Simulation summary

YbMg(CO3)2 in #148 (compare: mixture) was studied in RPBE, where its volume in RPBE equals 11.74 Å³ per atom and its formation energy in RPBE equals -1.954 eV per atom.
LiH2AsO4 in Fdd2 (compare: mixture) was studied in RPBE, where its volume in RPBE equals 12.05 Å³ per atom and its formation energy in RPBE equals -1.217 eV per atom. In the lab, LiH2AsO4 (Pna21) shows a volume of 11.31 Å³/atom (diffraction).
LaZn2In2 in I4/mmm (compare: elements) was studied in RPBE, where its volume in RPBE equals 23.98 Å³ per atom and its formation energy in RPBE equals -0.393 eV per atom.
Within RPBE, CaBeGe in #129 (compare: mixture) is found to have a volume in RPBE of 19.44 Å³ per atom and a formation energy in RPBE of -0.343 eV per atom.
Within RPBE, kotulskite (palladium monotelluride) in #194 (compare: mixture) is found to have a volume in RPBE of 22.65 Å³ per atom and a formation energy in RPBE of -0.315 eV per atom. When it is measured, the volume is 21.17 Å³/atom (diffraction) and the formation enthalpy is -39 kJ/mol, or -0.2 eV/atom (298 K).
Li4MoO5 in #2 (compare: structure) was studied in RPBE, where its volume in RPBE equals 9.73 Å³ per atom and its formation energy in RPBE equals -1.981 eV per atom. Measurements on it find a volume of 8.91 Å³/atom (diffraction).
Within RPBE, Ni3CdZn2 in #123 (compare: mixture) is found to have a volume in RPBE of 13.57 Å³ per atom and a formation energy in RPBE of -0.130 eV per atom.
Within RPBE, aluminium arsenate (AlAsO4) in #65 (compare: structure) is found to have a volume in RPBE of 9.56 Å³ per atom and a formation energy in RPBE of -1.695 eV per atom. In the lab, AlAsO4 (P3121) shows a volume of 13.66 Å³/atom (diffraction) and a formation enthalpy of -1431.1 kJ/mol (298.15 K).
fluorite-type PtGa2 (compare: mixture) was studied in RPBE, where its volume in RPBE equals 18.53 Å³ per atom and its formation energy in RPBE equals -0.574 eV per atom. Measurements on it find a volume of 17.21 Å³/atom (diffraction).
Within RPBE, potassium vanadium antimonide (KV3Sb5) in #191 (compare: mixture) is found to have a volume in RPBE of 28.61 Å³ per atom, a formation energy in RPBE of -0.248 eV per atom and a largest moment on an atom in RPBE of 0.55 μB.
Within RPBE, Fe2P-type Pt2Ge in P-62m (compare: structure) is found to have a volume in RPBE of 16.16 Å³ per atom and a formation energy in RPBE of -0.339 eV per atom.
Within RPBE, Li2Sn5 in #127 (compare: mixture) is found to have a volume in RPBE of 24.97 Å³ per atom and a formation energy in RPBE of -0.149 eV per atom. Measurements on Li2Sn5 (P4/mbm) find a volume of 23.56 Å³/atom (diffraction).
NaCaScF6 in #143 (compare: mixture) was studied in RPBE, where its volume in RPBE equals 15.13 Å³ per atom and its formation energy in RPBE equals -3.563 eV per atom.
LuHg8Ga in R-3m (compare: mixture) was studied in RPBE, where its volume in RPBE equals 26.58 Å³ per atom and its formation energy in RPBE equals 0.178 eV per atom.
Within RPBE, Mn2NH in P4/mmm (compare: elements) is found to have a volume in RPBE of 8.38 Å³ per atom, a formation energy in RPBE of -0.101 eV per atom and a largest moment on an atom in RPBE of 2.61 μB.
Ag2PbBr4 in #139 (compare: mixture) was studied in RPBE, where its volume in RPBE equals 32.92 Å³ per atom and its formation energy in RPBE equals -0.564 eV per atom.
BaAl2 in #227 (compare: elements) was studied in RPBE, where its volume in RPBE equals 26.49 Å³ per atom and its formation energy in RPBE equals -0.187 eV per atom.
InZrS2 in #160 (compare: mixture) was studied in RPBE, where its volume in RPBE equals 25.24 Å³ per atom and its formation energy in RPBE equals -1.089 eV per atom.
Within RPBE, TaNBr in #59 (compare: mixture) is found to have a volume in RPBE of 24.37 Å³ per atom and a formation energy in RPBE of -0.902 eV per atom.
Within RPBE, CuBe2BS4 in #82 (compare: mixture) is found to have a volume in RPBE of 14.83 Å³ per atom and a formation energy in RPBE of -0.597 eV per atom.
full-Heusler DyPd2Bi (compare: mixture) was studied in RPBE (remark: 4f levels left out), where its volume in RPBE equals 21.53 Å³ per atom and its formation energy in RPBE equals -0.724 eV per atom.
Within RPBE, NaCo(CO3)2 in #148 (compare: mixture) is found to have a volume in RPBE of 10.69 Å³ per atom and a formation energy in RPBE of -1.241 eV per atom.
Within RPBE, KBrO3 in R3m (compare: mixture) is found to have a volume in RPBE of 21.91 Å³ per atom and a formation energy in RPBE of -0.517 eV per atom. Experimentally, KBrO3 (R3m) has a volume of 16.95 Å³/atom (diffraction) and a formation enthalpy of -86.1 kcal/mol (298 K).
BaIr2P2 in #139 (compare: structure) was studied in RPBE, where its volume in RPBE equals 20.66 Å³ per atom and its formation energy in RPBE equals -0.826 eV per atom. When it is measured, the volume is 19.58 Å³/atom (diffraction).
Within RPBE, ZrV2H3 in #166 (compare: mixture) is found to have a volume in RPBE of 9.88 Å³ per atom and a formation energy in RPBE of -0.240 eV per atom.
Within RPBE, BaMo3Te3 in #176 (compare: mixture) is found to have a volume in RPBE of 27.54 Å³ per atom and a formation energy in RPBE of -0.571 eV per atom.
Within RPBE, MgPt in #198 (compare: structure) is found to have a volume in RPBE of 16.95 Å³ per atom and a formation energy in RPBE of -0.700 eV per atom. Experiment gives it a formation enthalpy of -157 kJ/mol (give or take 0.022, at 298 K, by solution calorimetry).
Y2Pd6B in #123 (compare: structure) was studied in RPBE, where its volume in RPBE equals 17.10 Å³ per atom and its formation energy in RPBE equals -0.776 eV per atom.
Within RPBE, half-Heusler YNiBi in #216 (compare: mixture) is found to have a volume in RPBE of 23.48 Å³ per atom and a formation energy in RPBE of -0.660 eV per atom.
Within RPBE, GaAlCl4 in I41/a (compare: mixture) is found to have a volume in RPBE of 42.37 Å³ per atom and a formation energy in RPBE of -1.324 eV per atom.
Li3Cu2SbO6 in #15 (compare: mixture) was studied in RPBE, where its volume in RPBE equals 10.64 Å³ per atom, its formation energy in RPBE equals -1.244 eV per atom and its largest moment on an atom in RPBE equals 0.40 μB.
Within RPBE, Zr2CuSb3 in #115 (compare: mixture) is found to have a volume in RPBE of 22.84 Å³ per atom and a formation energy in RPBE of -0.448 eV per atom. As measured, it has a volume of 22.51 Å³/atom (diffraction).